Simulation summary

As measured, B4 Ru4 Y1 (I41/acd) has a volume of 11.56 Å³/atom (diffraction). Calculations on B4 Ru4 Y1 (#86) with GGA-PBE yield a V/N of 12.4 Å^3/atom.